[r²SCAN] rhombohedral Ba4InZn2 (R-3m): V/N = 40 Å^3/atom
[MS-B86bl] antiperovskite OSnSr3 (Pm-3m): V/N = 28 Å^3/atom
[optPBE-vdW] HfAgCu (P4/mmm): V/N = 17 Å^3/atom
[HSE06] tetragonal Cd2Pb6SSe6Te (I4mm): V/N = 28 Å^3/atom
[PET-OMAD-S (machine-learned potential)] rhombohedral Ba6Mo3O18W (R3): V/N = 14 Å^3/atom
[PBEsol] monoclinic GeMgN2 (P21/c): V/N = 12 Å^3/atom
[PET-OMat-S (machine-learned potential)] In3Ga3Al4P6Sb4 (Cm): V/N = 26 Å^3/atom
[PET-OMat-S (machine-learned potential)] monoclinic Co2Cu3Ni2 (C2/m): V/N = 11 Å^3/atom
[PBEsol] tetragonal Ag2ClI (I-42d): V/N = 29 Å^3/atom
[PBEsol] tetragonal FNdS (P4/nmm): V/N = 17 Å^3/atom [expt.: volume 17.76 Å³/atom (diffraction)]
[PBEsol] NiPdAl2 (P21): V/N = 13 Å^3/atom
[MACE-MPA-0 (machine-learned potential)] triclinic Cu12IrNi (P-1): V/N = 12 Å^3/atom
[PBEsol] orthorhombic Co3Nb (Fmmm): V/N = 12 Å^3/atom
[PET-OMat-S (machine-learned potential)] MgPd5Ag4 (P4/mmm): V/N = 16 Å^3/atom
[EAM (force field)] tetragonal AuCu6Pd2Pt3 (I4mm) (remark: doubtful: it relaxed to a cell whose proportions differ from the given one's by over 8%): V/N = 13 Å^3/atom
[PET-OMat-S (machine-learned potential)] La2Ni2Sn (P4/mbm): V/N = 23 Å^3/atom
[Stillinger-Weber (force field)] Cd2Zn2Hg2S5Te (P1): V/N = 25 Å^3/atom
[r²SCAN] monoclinic HfNi2Ti (P21/m): V/N = 15 Å^3/atom
[SOGGA] tetragonal Cd4NiPd2 (I4/mmm): V/N = 16 Å^3/atom
[r2SCAN+D3(BJ)] monoclinic HfPt2Se3Te3 (Cm): V/N = 25 Å^3/atom
[PBEsol] tetragonal Co8Mo (I4/mmm): V/N = 11 Å^3/atom
[PET-OMat-S (machine-learned potential)] rhombohedral AuPt2Sn4 (R-3m): V/N = 23 Å^3/atom
[r²SCAN] rhombohedral ClF6Rb (R-3): V/N = 15 Å^3/atom
[SOGGA] orthorhombic LaMg2Pd (Cmcm): V/N = 23 Å^3/atom
[r²SCAN] tetragonal CaMoO4 (P4/nbm): V/N = 13 Å^3/atom [expt.: CaMoO4 (I41/a): volume 12.98 Å³/atom (diffraction)]
[r²SCAN] monoclinic GeHf2NiSi (C2/m): V/N = 16 Å^3/atom
[PBEsol] orthorhombic CoGa5LaNi (Imm2): V/N = 16 Å^3/atom
[r²SCAN] tetragonal GaRu4Y5 (P4/mmm): V/N = 20 Å^3/atom
[PBEsol] Mn8P2Sb5As (Cm): V/N = 15 Å^3/atom
[rev-vdW-DF2] monoclinic As2SSe2 (C2/m): V/N = 22 Å^3/atom
[r2SCAN+rVV10] rhombohedral CaClSTl (R3m): V/N = 28 Å^3/atom
[MACE-MPA-0 (machine-learned potential)] tetragonal AgCu2Y3 (P4/mmm): V/N = 22 Å^3/atom